{"compound": "In2IClBr4", "space_group": "P1, No. 1", "method": "PET-OMat-S+D3(BJ) (machine-learned potential)", "mean atomic volume [A^3/atom]": 32.3}
{"compound": "Fe8Co3Ni", "space_group": "C2/m, No. 12", "method": "PBEsol", "mean atomic volume [A^3/atom]": 11.1}
{"compound": "CaLaPdZn2", "space_group": "Imm2, No. 44", "method": "r2SCAN+SOC", "mean atomic volume [A^3/atom]": 22.4}
{"compound": "HfNbNi", "space_group": "Ima2, No. 46", "method": "vdW-DF3-opt2", "mean atomic volume [A^3/atom]": 16.3}
{"compound": "Cs2PbCl5Br", "space_group": "I4mm", "method": "r2SCAN", "mean atomic volume [A^3/atom]": 33.6}
{"compound": "Sr3GeO", "space_group": "Imma, No. 74", "method": "revPBE0", "mean atomic volume [A^3/atom]": 26.2, "experimental value": "Sr3GeO (Pnma): volume 25.73 Å³/atom (diffraction)"}
{"compound": "Ba4P2O", "space_group": "Cmce, No. 64", "system": "-0.5% equibiaxial strain in (001)", "method": "HSE06", "mean atomic volume [A^3/atom]": 31.5}
{"compound": "GaBAs2", "space_group": "R3m, No. 160", "system": "at 5 gigapascals", "method": "PBEsol", "mean atomic volume [A^3/atom]": 17.1}
{"compound": "Sn3InO", "space_group": "Pm-3m, No. 221", "system": "+1% equibiaxial strain in (001)", "method": "HSE06", "mean atomic volume [A^3/atom]": 23.2}
{"compound": "MoIr", "space_group": "Amm2, No. 38", "method": "PET-OMat-S (machine-learned potential)", "mean atomic volume [A^3/atom]": 15.1, "experimental value": "MoIr (Pmma): volume 14.64 Å³/atom (diffraction)"}
{"compound": "LaCd2", "space_group": "Fd-3m, No. 227", "method": "HSE06", "mean atomic volume [A^3/atom]": 26.4}
{"compound": "SnCN2", "space_group": "P63/mmc, No. 194", "method": "MACE-MPA-0 (machine-learned potential)", "mean atomic volume [A^3/atom]": 16.7}
{"compound": "Al4N3P", "space_group": "P-43m, No. 215", "method": "PET-MAD-S 1.6 (machine-learned potential)", "mean atomic volume [A^3/atom]": 12.6}
{"compound": "Mg2Zn4SSe2Te3", "space_group": "Pm, No. 6", "method": "MACE-MPA-0 (machine-learned potential)", "mean atomic volume [A^3/atom]": 27.3}
{"compound": "Rb2HgSe2", "space_group": "I4/mmm, No. 139", "method": "LDA", "mean atomic volume [A^3/atom]": 38.5}
{"compound": "Sc2Ru4BCSi2", "space_group": "Amm2, No. 38", "method": "HSE06", "mean atomic volume [A^3/atom]": 13.1}
{"compound": "W2MoAl", "space_group": "Ama2, No. 40", "method": "HSE06", "mean atomic volume [A^3/atom]": 15.1}
{"compound": "GaAl3As3Sb", "space_group": "Cm", "system": "-1% biaxial strain in the (100) plane", "method": "SevenNet-l3i5 (machine-learned potential)", "mean atomic volume [A^3/atom]": 24.9}
{"compound": "Sc2TaNbO8", "space_group": "C2, No. 5", "method": "r2SCAN", "mean atomic volume [A^3/atom]": 11.0}
{"compound": "Cd2Ga2O5", "space_group": "R3m", "method": "PBEsol+U", "mean atomic volume [A^3/atom]": 12.5}
{"compound": "Ca2BiSbO6", "space_group": "C2/m, No. 12", "method": "HSE06", "mean atomic volume [A^3/atom]": 13.9}
{"compound": "Ta4Mo", "space_group": "R-3m, No. 166", "system": "+2.25% [11-20] uniaxial strain", "method": "PBEsol", "mean atomic volume [A^3/atom]": 17.2}
{"compound": "barium aluminum tantalate (Ba2AlTaO6)", "space_group": "Fm-3m, No. 225", "system": "at 10 gigapascals", "method": "LDA", "mean atomic volume [A^3/atom]": 11.7}
{"compound": "Hf2CrIn", "space_group": "P4/mmm, No. 123", "system": "+1.6% [100] uniaxial strain", "method": "rev-vdW-DF2", "mean atomic volume [A^3/atom]": 18.9}
{"compound": "YScN2", "space_group": "C2/m", "method": "HSE06", "mean atomic volume [A^3/atom]": 13.0}
{"compound": "HfTa2N", "space_group": "P4/nmm", "system": "at 2 GPa", "method": "HSE06", "mean atomic volume [A^3/atom]": 15.0}
{"compound": "TaTiSi", "space_group": "Fmmm, No. 69", "method": "SOGGA", "mean atomic volume [A^3/atom]": 15.4}
{"compound": "Nb2Ru5Ir", "space_group": "Amm2, No. 38", "method": "HSEsol", "mean atomic volume [A^3/atom]": 14.1}
{"compound": "SnGe6Si", "space_group": "I-4, No. 82", "system": "+2% equibiaxial strain in (001)", "method": "GFN1-xTB (tight binding)", "mean atomic volume [A^3/atom]": 25.2}
{"compound": "SrZrP2O8", "space_group": "P-3m1", "method": "LDA", "mean atomic volume [A^3/atom]": 13.4}
{"compound": "BeCd2ZnS4", "space_group": "R3m, No. 160", "method": "PBEsol", "mean atomic volume [A^3/atom]": 20.5}
{"compound": "RuB", "space_group": "P-6m2", "method": "optB88-vdW", "mean atomic volume [A^3/atom]": 10.3}